First-principles data

When HfO3Sr [R3m] (in the unit cell of SrTiO3) is calculated with DFT-PBEsol (remark: doubtful), the harmonic average of the effective mass of holes over crystal directions is 0.718 m0.
When AsO6Pb2V [P4/mmm] is calculated with PET-OMat-S (machine-learned potential), the lowest optical phonon frequency at Γ (imaginary shown as negative) is -129.8 1/cm.
When CuLiO (I4/mmm) is measured, the volume is 11.50 Å³/atom (diffraction). We ran MACE-MPA-0+D3(BJ) (machine-learned potential) on CuLiO [I4/mmm] and found that its volume is 11 Å^3/atom.
When layered LiNbO2 (under an applied pressure of 1.5 GPa) is calculated with DFT (LDA), the average electron effective mass is 1.59 m0.
When β-Fe2O5P [I4_1/amd] (under uniaxial strain of +1.6% in the [001] direction) is calculated with DFT (r2SCAN), the strain averaged over the two transverse directions is -0.428 %.
When Cd2SeTe [P4mm] is calculated with PBE+rVV10L, the density of states within about 0.4 eV of the Fermi energy is 0.190 states/eV per atom.
We ran PBEsol+D3 on Mg2O3Zn [P3m1] (under biaxial strain of +1.6% in the (0001) plane) and found that its computed energy gap is 2.0 eV.
When Ge2TiZr [Cmmm] (under an applied pressure of 5 GPa) is calculated with DFT (r2SCAN), the computed energy gap is 0.0 eV.